Simulation summary

| Compound | Symmetry | Case | Theory | Remark | Result | measured |
|---|---|---|---|---|---|---|
| Mg5NiIn | P4/mmm | +0.75% biaxial strain in the (001) plane | PET-OMat-S (machine-learned potential) | - | total energy per atom referenced to zero strain 0.475 meV per atom; mean in-plane stress (negative in compression) 0.484 GPa | - |
| BaCaTe₂ | P4/mmm, tetragonal | - | LDA | - | bulk modulus 39 GPa | - |
| scheelite-type O₄SiZr | - | -0.75% (110) biaxial strain | r2SCAN | - | mh* (harmonic average over directions) 1.577 m_e; total energy per atom referenced to zero strain 1.712 meV per atom; mean in-plane stress (negative in compression) -3.363 GPa | - |
| MnP-type GeRh | - | +1.5% [010]/[001] shear strain | r2SCAN | - | average nearest-neighbor distance 2.475 angstrom; shortest Rh–neighbor distance in the first coordination shell 2.475 angstrom; maximum distance from Rh to its first-shell neighbors 2.557 angstrom | - |
| CoFe₂Ni₉ | P4/mmm, tetragonal | - | PBEsol+DMFT | - | largest persistent d-electron local moment in the paramagnet 2.497 Bohr magnetons; max. d-shell μ_inst 2.727 Bohr magnetons | - |
| Ag₂Mg₄Pd | R3̄m, rhombohedral | - | PBEsol | - | average DOS within approximately ±0.2 eV of the Fermi level 0.355 states/eV per atom; Voigt–Reuss–Hill shear modulus 28.06 GPa; VRH-averaged elastic modulus E 73.56 GPa; elastic stiffness constant C11 106.7 GPa; elastic stiffness constant C12 52.24 GPa; elastic stiffness constant C13 42.07 GPa | - |
| Sc₆SeTe₈ | P3m1, trigonal | - | CAM-B3LYP | - | calculated smallest direct gap 4.386 eV | - |
| Ge₇S₂SeTe₄ | R3m, rhombohedral | - | r2SCAN | - | mean atomic volume 25.2 Å³ per atom | - |
| Y2ScAlO6 | R-3 | +1.6% uniaxial strain along [0001], other dimensions held | PBEsol | - | average nearest-neighbor distance 1.993 angstrom; shortest Sc–neighbor distance in the first coordination shell 2.084 angstrom; maximum distance from Sc to its first-shell neighbors 2.084 angstrom | - |
| BrF₂I₃Rb₂ | I4mm, tetragonal | - | r2SCAN | - | enthalpy of formation -1.56 eV/atom | - |
| CSc₂ | P3̄m1, trigonal | pressure: 16 GPa | r2SCAN | - | average DOS within approximately ±0.2 eV of the Fermi level 0.659 states/eV per atom; mean carrier speed at the Fermi energy 2.170 10⁵ m/s | - |
| NiO₈Ta₃ | Cm, monoclinic | - | r2SCAN | - | mass per unit volume 7.771 g/cm3; average nearest-neighbor distance 1.921 angstrom; lattice parameter along the a axis 12.27 angstrom; length of lattice vector b 3.973 angstrom; c 6.670 angstrom; conventional-cell β 106.5 deg | - |
| beta′-MoO3 | P21/c | at 4.5 GPa | HSE06 | - | calculated VBM–CBM gap 3.11 eV | MoO3 (Pnma) at ambient pressure: band gap 2.8 eV (powder, diffuse reflectance) |
| C₄H₁₁NO₂Te | Pmn2₁, orthorhombic | pressure: 3 GPa | HSE06+D3(BJ) | - | calculated VBM–CBM gap 3.83 eV | - |
| InMnPd₆ | Cmcm, orthorhombic | - | PBEsol | - | enthalpy of formation -0.32 eV/atom | - |
| Sb₂Te₃ | I4₁md, tetragonal | - | r2SCAN | doubtful: it relaxed to a cell whose proportions differ from the given one's by over 8% | enthalpy of formation 0.06 eV/atom | Sb2Te3 (R-3m): formation enthalpy -59.05 kJ/mol, or -0.1224 eV/atom (powder, 298 K, EMF with glycerol electrolyte) |
| C₂TaTi₃Tl₂ | P3m1, trigonal | pressure: 4.5 GPa | MACE-MPA-0 (machine-learned potential) | - | mean atomic volume 15.3 Å³ per atom | - |
| InPt₂SbTi₂ | I4̄2d, tetragonal | +2.4% (001) biaxial strain | r2SCAN | - | mh* (harmonic average over directions) 0.743 m_e; total energy per atom referenced to zero strain 13.71 meV per atom; mean in-plane stress (negative in compression) 4.654 GPa | - |
| As₈GeMg₄Sn₃ | P1, triclinic | under uniaxial strain of +2% in the [001] direction, other dimensions fixed | LC-ωPBE | - | calculated smallest direct gap 5.696 eV | - |
| C₅P₄ | R3c, rhombohedral | - | rev-vdW-DF2 | doubtful | electron band mass 1.80 m_e | - |
| CHfSiTi | R3m, rhombohedral | - | TPSS | - | average DOS within approximately ±0.2 eV of the Fermi level 0.410 states/eV per atom; mean carrier speed at the Fermi energy 4.743 10⁵ m/s | - |
| GaPd₆Zr | Amm2, orthorhombic | - | PBEsol | doubtful: it relaxed to a cell whose proportions differ from the given one's by over 8% | mean atomic volume 15.0 Å³ per atom | - |
| RbS₂Yb | P6₃/mmc, hexagonal | - | PBEsol | 4f levels left out | mh* (harmonic average over directions) 0.608 m_e; Voigt–Reuss–Hill shear modulus 30.30 GPa; VRH-averaged elastic modulus E 75.33 GPa; elastic stiffness constant C11 91.59 GPa; elastic stiffness constant C12 29.98 GPa | - |
| Ba₂Nb₃O₈ | C2/m, monoclinic | - | PBEsol+DMFT | - | largest persistent d-electron local moment in the paramagnet 0.307 Bohr magnetons; max. d-shell μ_inst 1.464 Bohr magnetons; ratio of the quasiparticle effective mass to the band mass 1.390 | - |